Simulation summary

With PET-OMat-S (machine-learned potential), we obtain for the (100) surface of monoclinic ordered W0.5Mo0.5Si2 in C2/m, No. 12 (film 15.6 angstroms in thickness) a surface energy γ of 2.19 J/m2.
Calculations on a nanosheet of orthorhombic GeSe (2-layer slab) with LDA yield an ionization energy of 4.81 eV. Experiment gives GeSe (orthorhombic (GeS-type, Pnma)) an ionisation energy of 5.47 eV (photoemission).
With GGA-PBEsol, we obtain for tetragonal GeO2 in P4_32_12, No. 96 a D_calc of 3.893 g/cm³, a mean distance to the closest neighbouring atom of 1.754 Å, a unit cell dimension a of 4.983 Å, a c of 7.190 Å and a mean bond length at the Ge site for 4-fold coordination of 1.756 Å. As measured, GeO2 (P43212) has a = 4.99, c = 7.06 Å (α-cristobalite type). As measured, GeO2 (phase not stated) has a density of 4.228 g/cm³ (298 K).
With LDA, we obtain for an In substitutional on Cd (In_Cd) in cubic ordered Cd0.25Zn0.75Se in P-43m, No. 215 (1 of 4 replaced) (remark: doubtful: it includes the strain energy of another functional's geometry) a substitution energy of 0.89 eV.